Simulation summary

HSE06 hybrid DFT gives the rubidium potassium sodium arsenide RbK3Na2As2 [P3m1, no. 156] (under uniaxial strain of -3% in the [11-20] direction) a computed energy gap of 0.7 eV. HSE12 predicts that the titanium ruthenium telluride TiRuTe [F-43m, no. 216] (with the lattice vectors of ZrRuTe) has a computed energy gap of 1.5 eV. r2SCANh gives the cadmium tin zinc telluride CdSnZn2Te4 [I-4, no. 82] (under uniaxial strain of +0.75% in the [001] direction) a computed energy gap of 1.0 eV. Measurements on unstrained PtTe (R-3m) find a band gap of 0 eV (a metal, no gap). r2SCAN+rVV10 gives the platinum telluride PtTe [R-3m, no. 166] (under uniaxial strain of -1.2% in the [1-100] direction) a computed energy gap of 0.0 eV. PBEsol+DMFT gives LaNiBi intermetallic [F-43m, no. 216] a computed energy gap of 0.3 eV. DD-PBE0 predicts that BiSF [P63mc, no. 186] has a computed energy gap of 2.5 eV. HISS+SOC gives the potassium rubidium aluminum telluride KRbAl2Te4 [P2/m, no. 10] a computed energy gap of 2.7 eV. DFT (PBEsol) gives PtIn2 intermetallic [Fm-3m, no. 225] (uniaxial strain ∥ [110]: +2.25%, transverse dimensions constant) a computed energy gap of 0.0 eV.